orthorhombic CsPbBr$_{3}$ (Pnma) / PBE / harmonic average of the effective mass of holes over crystal directions: 1.587 m₀ [expt.: hole mass 0.24 m_e (single crystal, angle-resolved photoelectron spectroscopy)]
hexagonal Be$_{2}$YN$_{2}$Cl (P$\bar{6}$m2) / PW91 (remark: doubtful) / harmonic average of the effective mass of holes over crystal directions: 1.218 m₀